Compound & Space group & Case & Theory & Result & observed \\
\hline
Sb2O3 & P3 & - & PBE & formation enthalpy -1.3 eV per atom & Sb2O3 (cubic, Fd-3m): formation enthalpy = -716.1 kJ/mol, or -1.484 eV/atom (298 K) \\
CsCu$_{3}$O$_{2}$ & P$\bar{3}$m1 & - & r2SCAN & D$_{calc}$ 4.68 g/cm^3; signed distance to the hull of all other phases (positive above) -16 meV/atom; cohesive energy of the solid 3.83 eV per atom & - \\
Li$_{3}$PS$_{4}$ & I4$_{1}$ & - & r2SCAN & formation enthalpy -1.0 eV per atom & - \\
cubic perovskite SrSiO$_{3}$ & - & - & r2SCAN & magnetization M 0.0 μB/atom & - \\
RbFe$_{2}$OCl$_{5}$ & P$\bar{1}$ & - & r2SCAN+U & formation enthalpy -1.4 eV per atom & - \\
Ba$_{3}$TaVO$_{8}$ & P$\bar{3}$ & - & r2SCAN & formation enthalpy -3.2 eV per atom & - \\
B2 RbBr & - & - & HSEsol & magnetization M 0.0 μB/atom & - \\
LuIrPtIn & F$\bar{4}$3m & - & r2SCAN & D$_{calc}$ 15.56 g/cm^3; cohesive energy of the solid 5.67 eV per atom; total density of states (TDOS) at E$_{F}$ 0.57 per eV per atom & - \\
La$_{3}$Al & Cmcm & - & PBE & V/N 32 Å³/atom & - \\
CsTaF$_{6}$ & Fm$\bar{3}$m & - & HSE06 & computed direct band gap 8.82 eV & - \\
NaScSn & Pnma & - & HSE06 & computed direct band gap 1.04 eV & - \\
K3As11 & C2 & - & r2SCAN & V/N 34 Å³/atom & K3As11 (Pbcn): volume = 30.00 Å³/atom (diffraction) \\
Ca$_{2}$Fe$_{2}$O$_{5}$ & I$\bar{4}$2m & - & r2SCAN+U+rVV10 & computed E$_{g}$ 2.9 eV & - \\
perovskite KVF$_{3}$ & - & start: r²SCAN & spin-polarised G0W0 from r2SCAN (with PBE+U's spin-orbit coupling added) & spin–orbit-corrected G₀W₀(r²SCAN) bandgap 4.82 eV; conduction band edge spin splitting (r2SCAN+G0W0 with SOC) 0.00 eV; position of the lowest empty d state relative to the CBM from r²SCAN-based G₀W₀ with spin-orbit coupling 2.03 eV & - \\
MgNiP$_{2}$S$_{6}$ & C2/m & - & r2SCAN+rVV10 & computed E$_{g}$ 1.7 eV & - \\
matlockite-type CaBrF & - & start: r²SCAN & G0W0 from r2SCAN & lowest direct E$_{g}$^QP (G0W0 from r2SCAN) 8.11 eV; energy of the minimum direct gap above E$_{g}$ in r²SCAN-based G₀W₀ 0.03 eV & - \\
rock salt ScSe & - & - & r2SCAN+rVV10 & V/N 20 Å³/atom & volume = 20.09 Å³/atom (diffraction) \\
LiCuF$_{6}$ & R$\bar{3}$ & - & r2SCAN & D$_{calc}$ 3.52 g/cm^3; signed distance to the hull of all other phases (positive above) 107 meV/atom; cohesive energy of the solid 2.89 eV per atom & - \\
CsNaRu2O6 & C2/m & - & r2SCAN+rVV10 & largest atom-resolved magnetic moment 1.36 μ_B; saturation magnetization 0.00 T & - \\
CsRbF$_{2}$ & Fd$\bar{3}$m & - & r2SCAN & formation enthalpy -2.9 eV per atom & - \\
TiCoRhSn & F$\bar{4}$3m & - & r2SCAN & V/N 15 Å³/atom & - \\
La$_{8}$Ru$_{4}$I$_{3}$ & R$\bar{3}$m & - & r2SCAN+rVV10 & D$_{calc}$ 6.37 g/cm^3; signed distance to the hull of all other phases (positive above) 55 meV/atom; cohesive energy of the solid 5.03 eV per atom; total density of states (TDOS) at E$_{F}$ 0.50 per eV per atom & - \\
Ca$_{2}$CdTeO$_{6}$ & P2$_{1}$/c & - & r2SCANh & computed E$_{g}$ 3.7 eV & band gap = 3.9 eV (powder, diffuse reflectance) \\
K$_{3}$Sn$_{2}$I$_{7}$ & I4/mmm & - & r2SCAN & magnetization M 0.0 μB/atom & - \\